Calculated properties

BaSrMg4Ti4O14 (Cm)
functional: PBEsol
computed energy band gap: 0.90 eV

Hf2N3V (P-3m1, #164)
functional: HSE06
remark: doubtful
average DOS within approximately ±0.2 eV of the Fermi level: 0.352 states/eV per atom

Cu2ZnSnSe2Te2 (Fmm2), neutral Se vacancy, 32-atom cell
functional: LDA
average DOS within approximately ±0.4 eV of the Fermi level: 0.186 states/eV per atom

Ag6SnZn6 (C2/m, #12), Cd_{Ag} (site 3 of 3), 1 in 12
functional: OFR2
remark: doubtful: it includes the strain energy of another functional's geometry
ΔE_sub: 0.00 eV

Ge5Si5Sn2 (P-4m2, #115), Cu_{i}^{×}, 48-atom cell, from the pure elements
functional: r2SCAN+SOC
remark: doubtful: it includes the strain energy of another functional's geometry
formation energy E_f: 1.63 eV

BaBe2N2(101) slab (I4/mcm, #140), 9.3 Å film
functional: PET-MAD-S 1.6 (machine-learned potential)
surface formation energy: 1.06 J/m²

Ag3PtZn4, film, in (110) orientation,, about 8 Å thick, with In for the outermost Ag
functional: GAM
average DOS within approximately ±0.2 eV of the Fermi level: 0.358 states/eV per atom

PtSe6Sn2 (C2/m, #12), 2D sheet, 2 layers
functional: HISS+SOC
computed minimum direct energy gap: 1.756 eV

Si2Te (Cmcm, #63), 2D sheet, 2 layers
functional: HLE17
computed energy band gap: 0.45 eV

wurtzite-stannite CdCu2S4Si, Sb_{Si}, 1 in 4
functional: LDA
remark: doubtful: the moment doesn't fit the electron count, so bands are partly filled on this k-mesh
computed maximum gap around the Fermi energy: 0.589 eV
computed electronic gap between occupied and empty levels: 0.000 eV
lab value: undoped CdCu2S4Si (Pmn21): optical gap 2.52 eV (at an unstated temperature, by diffuse reflectance spectroscopy)

NbRu6Ta2Ti3 (P4mm, #99), Zr_{Ta} (site 2 of 2), 1 in 4
functional: HSE06
average DOS within approximately ±0.4 eV of the Fermi level: 0.573 states/eV per atom

NiAuSn4 (P4/mmm), (101) surface, 7.4 Å film
functional: PET-OMat-S (machine-learned potential)
surface formation energy: 0.38 J/m²